Calculated properties

PBEsol predicts that ordered GaAs$_{0.5}$Sb$_{0.5}$ (P3m1, #156) has a mean atomic volume of 25.6 Å3/atom.
GFN1-xTB (tight binding) gives fcc ruthenium a mean atomic volume of 14.0 Å3/atom. Experimentally, Ru (P63/mmc) has a volume of 13.55 Å³/atom (diffraction).
BLYP gives rhombohedral ScTaPd2Si2 (scandium tantalum palladium silicide) (#160) a mean atomic volume of 18.9 Å3/atom.
Tersoff (force field) predicts that ordered Ge$_{0.625}$Si$_{0.375}$ (R3m, #160) has a mean atomic volume of 21.6 Å3/atom.